Simulation summary

We ran HSE06 on Yb4SiSe3 [P2/c] and found that its computed E_g is 0.00 eV.
When CuSc5Se6S2 [R3m] ((0001)-plane biaxial strain: +1%) is calculated with r2SCAN, the computed E_g is 1.16 eV.
We ran PBEsol on NiCoFe5 [R3m] ((10-10)-plane biaxial strain: +3%) (remark: doubtful) and found that its computed E_g is 0.00 eV.
We ran DSH on MgZn2O3 [P3m1] (+2.4% uniaxial strain along [11-20], other dimensions held) and found that its computed E_g is 4.35 eV. Experiment gives MgZn2O3 (alloy, P63mc) a band gap of 3.99 eV (film, optical transmission).